Calculations on Ta₂GaC MAX phase with OFR2 yield a volume of 14.1 Å³/atom.
With N12, we obtain for ordered Sr₀.₅Ca₀.₅ScNO (Pm) a volume of 16.2 Å³/atom.
With PET-OMat-S (machine-learned potential), we obtain for Ta₂Ni (I4/mmm) a volume of 15.7 Å³/atom. In experiments on Ta2Ni (I4/mcm), the volume is 15.55 Å³/atom (diffraction).
With r²SCAN, we obtain for Cu₂ZnSnSe₃Te (Cm) a volume of 24.4 Å³/atom.
With MACE-MPA-0 (machine-learned potential), we obtain for TaNb₂Mo₃ (Cmmm) a volume of 16.9 Å³/atom.
Calculations on Lu₂Ti₂O₇ (C2/m) (+3% uniaxial deformation along [001]) with r²SCAN yield a volume of 14.3 Å³/atom.
Calculations on NbMo2Si6 (C222) with r2SCAN+rVV10 yield a volume of 13.6 Å³/atom.
With r²SCAN, we obtain for CaLaNS (R3m) a volume of 20.8 Å³/atom.
Calculations on AgCNS (R3m) with DFT-LDA yield a volume of 20.4 Å³/atom. Experiment gives AgCNS (C2/c) a volume of 18.00 Å³/atom (293 K, diffraction).
Calculations on NaMgSb (P4/nmm) with PET-OMat-S (machine-learned potential) yield a volume of 28.0 Å³/atom. In experiments on it, the volume is 27.57 Å³/atom (diffraction).
With PET-OMat-S (machine-learned potential), we obtain for rock-salt ZrN (Fm-3m) (+2.4% uniaxial strain along [001]) a volume of 12.3 Å³/atom. In experiments on unstrained ZrN (Fm-3m), the volume is 11.99 Å³/atom (diffraction).
With r²SCAN, we obtain for BaRh₃B₂ (P6/mmm) a volume of 14.1 Å³/atom.
With GGA-PBEsol, we obtain for PbZn₃SSe₃ (Cm) a volume of 23.9 Å³/atom.
Calculations on SrAlF₆ (Fm3̄m) (biaxially strained by +2.4% in the (001) plane) with GGA-PBEsol yield a volume of 19.3 Å³/atom.
Calculations on PtSe (R3m) with r2SCAN+SOC yield a volume of 19.3 Å³/atom.
Calculations on MgCdTe2 (R3m) with MACE-MPA-0 (machine-learned potential) yield a volume of 35.7 Å³/atom.